First-principles data

compound, symmetry, system, observed, functional, calculated electronic band gap [eV]
SiO2, I41/amd, -, "SiO2 (amorphous, fused silica): band gap 9.0 eV (298 K)", DFT-r2SCAN, 7.18
SnSi3, No. 156, "(11-20) surface, 6.1 Å film with H-terminated surfaces", -, DFT-HSE06, 2.68
Ge3N4, -, "film with its surfaces parallel to the (0001) planes, ca. 8 Å thick, outermost nitrogen exchanged for arsenic", -, PBE0@PBE, 2.76
zinc-blende SiGe, -, "(110) surface, 7.9 Å film with H-terminated surfaces", "Si0.5Ge0.5 (alloy, amorphous): optical gap 1.45 eV (film, hydrogenated a-Si,Ge:H, about 50 at.% Ge, glow discharge, Tauc plot)", HSE06@PBE, 1.84
AgSe, No. 216, "(110) surface, 19.0 Å thick film", -, PW91, 0.00
ZnCdSeS, Pm, -, "Cd0.5Zn0.5S0.5Se0.5 (wurtzite, P63mc): band gap 2.45 eV (film, 300 K, optical transmission)", HSE06@PBE, 1.98
hexagonal MoP, -, "(11-20) surface, 11.3 Å thick film", "bulk MoP (P-6m2): band gap 0 eV (a metal, no gap)", DFT-PBEsol, 0.00
Sn2GeSe6, No. 148, "two-dimensional crystal, 3 layers thick", -, PBE+D3(BJ), 0.37